Computed values

Within PBE, Cs3GdI2Cl4 (space group C2/c) is found to have a calculated VBM–CBM gap of 2.08 eV.

Rb3P7 (trirubidium heptaphosphide) (space group P4_1) was studied in HSE06, where its cell volume per atom equals 32.1 Å3/atom.

Within r²SCAN+U+rVV10, Rb2Mn2HCl5 (space group P4/mmm) is found to have a cell volume per atom of 23.1 Å3/atom.

Cr2O5 (dichromium pentoxide) (space group C2/c) was studied in a learned potential, on a structure that the potential relaxed and DFT didn't, where its volume after relaxation with a machine-learning interatomic potential instead of DFT equals 12.18 Å3/atom, its MLIP formation energy (MLIP-relaxed structure, no DFT relaxation) equals -1.668 eV/atom and its energy relative to competing phases from a machine-learning potential, on a geometry optimized with the potential but not with DFT equals 55 meV/atom.

Sr3Mg2Cu2P4 (space group P-3m1) was studied in DD-r²SCANH with spin-orbit coupling, where its offset of the lowest direct gap above the band gap computed with DD-r²SCANH equals 0.79 eV.

Within r2SCAN, Cs2HfF6 (caesium hexafluorohafnate) (space group Fm-3m) is found to have a calculated direct band gap of 8.30 eV.

Within r2SCAN, Ta2VC2 (space group R-3m) is found to have a density ρ of 12.22 g/cc, an energy above the convex hull of competing phases of 65 meV/atom, an energy of cohesion of 7.79 eV/atom and a N(EF) of 0.32 per eV per atom.

AcAsSe (space group P2_1/m) was studied in r²SCAN+rVV10, where its density ρ equals 7.48 g/cc, its energy above the convex hull of competing phases equals -73 meV/atom and its energy of cohesion equals 5.01 eV/atom.

Within r²SCAN+rVV10, Rb3VO4 (rubidium orthovanadate) (space group I-42m) is found to have a density ρ of 3.76 g/cc, an energy above the convex hull of competing phases of 74 meV/atom and an energy of cohesion of 4.67 eV/atom.

Sr2CuO2I2 (space group I4/mmm) was studied in r²SCAN+rVV10, where its net spin moment equals 0.00 μ_B/atom.

In the lab, Sb2Se2S (alloy, Pnma) shows a band gap of 1.25 eV (nanostructure, optical absorption). Within G₀W₀@r²SCAN, Sb2Se2S (space group Pnma) (start: r²SCAN) is found to have a smallest direct quasiparticle gap from G0W0 on top of r2SCAN of 1.69 eV and a r2SCAN-based G0W0 direct–fundamental gap difference of 0.08 eV.

Within r²SCAN+rVV10, ZrTaSe4 (space group P2/m) is found to have a calculated VBM–CBM gap of 0.00 eV.

Within r²SCANh, Sr2AuTaO6 (space group I4/m) is found to have a calculated VBM–CBM gap of 1.81 eV.

HfNbSi4 (space group P6_222) was studied in r2SCAN, where its net spin moment equals 0.00 μ_B/atom.

In experiments on Bi2O3 (P-421c), the volume is 16.91 Å³/atom (diffraction). Bi2O3 (space group P213) was studied in r²SCAN+rVV10, where its cell volume per atom equals 18.1 Å3/atom.

Within r2SCAN, FeO(SO4) (space group C2/c) is found to have a max. atomic moment of 2.97 μ_B, a magnetization of 0.00 T and an energy of the lowest non-ferromagnetic order relative to the ferromagnetic state of -53 meV per magnetic atom.

FeSn2F6 (space group P1) was studied in r²SCAN+U, where its cell volume per atom equals 16.2 Å3/atom.

Li2SnF6 (lithium hexafluorostannate) (space group P-31m) was studied in PBE, where its density ρ equals 4.01 g/cc and its energy of cohesion equals 4.21 eV/atom.

Within r2SCAN, LaAuSn (space group P6_3mc) is found to have a density ρ of 9.53 g/cc, an energy above the convex hull of competing phases of -80 meV/atom, an energy of cohesion of 4.49 eV/atom and a N(EF) of 0.11 per eV per atom.

Tb2O2BrCl (space group P4/nmm) was studied in rev-vdW-DF2, where its cell volume per atom equals 18.5 Å3/atom.

Within HSEsol, CsIn2NbSe6 (space group P1) is found to have a heat of formation of -0.81 eV/atom.

Within r2SCAN, CsLiZn2Br6 (space group I4/mcm) is found to have an ε∞ (r2SCAN) of 2.77.

VReCl6 (space group P-31m) was studied in r2SCAN, where its cell volume per atom equals 25.9 Å3/atom.

AgAuBr2 (space group C2/m) was studied in r2SCAN, where its density ρ equals 6.87 g/cc, its energy above the convex hull of competing phases equals 59 meV/atom and its energy of cohesion equals 2.49 eV/atom.

Within r²SCAN+rVV10, La2I3 (space group C2/m) is found to have a net spin moment of 0.00 μ_B/atom.

gamma-Cu3Sn was studied in the RPA on formation and cohesion (on PBEsol's orbitals), where its RPA atomization energy per atom equals 3.21 eV/atom.

In the lab, Co3O4 (Fd-3m) shows a volume of 9.37 Å³/atom (diffraction). Within r²SCAN+U, spinel cobaltosic oxide is found to have a cell volume per atom of 9.4 Å3/atom.

Within r2SCAN, Na5Mn6Sb4As2 (space group Cm) is found to have a net spin moment of 0.00 μ_B/atom.

EuNbO4 (europium orthoniobate) (space group C2/c) was studied in r2SCAN, where its cell volume per atom equals 12.8 Å3/atom.

RbInBr2 (space group R-3m) was studied in r²SCAN+rVV10, where its density ρ equals 3.95 g/cc, its energy above the convex hull of competing phases equals 61 meV/atom and its energy of cohesion equals 2.92 eV/atom.

Within r2SCAN, Ba7O2(O2)5 (space group Cmcm) is found to have a cell volume per atom of 18.1 Å3/atom.

Within HSE06, SrCaBiH (space group P4/nmm) is found to have a calculated VBM–CBM gap of 1.02 eV.